Simulation summary

Within PBEsol, K2PdSe2 (space group Immm) is found to have a calculated direct gap E_g,dir of 1.290 eV.

Mg2GeO4 (space group Imma) (at 8 GPa) was studied in SCAN0, where its calculated direct gap E_g,dir equals 6.181 eV. When Mg2GeO4 (spinel, Fd-3m) is measured, the optical gap is 5.1 eV (film, spectroscopic ellipsometry).

Al3GaIn2Sb6 (space group P31m) was studied in TASK, where its calculated direct gap E_g,dir equals 1.135 eV.

zinc-blende CdSe (space group F-43m) (-1.5% uniaxial strain along [110]) was studied in HSE06, where its calculated direct gap E_g,dir equals 1.433 eV, its strain energy per atom equals 0.936 meV per atom and its σ (uniaxial, tension positive) equals -0.713 GPa. As measured, unstrained CdSe (sphalerite, F-43m) has a band gap of 1.7 eV (300 K, direct).

Within GW (G0W0 from PBEsol), alpha-Bi2O3 (space group P21/c) is found to have a calculated direct gap E_g,dir of 3.369 eV. In experiments on Bi2O3 (β, tetragonal, P-421c), the band gap is 2.58 eV.

Within HSE06, AlCdGaSe3Te (space group P1) (+3% biaxial (100) strain at constant perpendicular cell length) is found to have a calculated direct gap E_g,dir of 2.371 eV.

Within PBEsol, monoclinic O2Zr (space group P21/c) (-2.4% axial strain in the [010] direction) is found to have a calculated direct gap E_g,dir of 3.780 eV. As measured, unstrained O2Zr (monoclinic, P21/c) has a smallest direct gap of 5.3 eV (electron energy loss spectroscopy).

Within TM, PtS2 (space group R-3m) (-3.6% biaxial (0001) strain at constant perpendicular cell length) is found to have a calculated direct gap E_g,dir of 0.959 eV.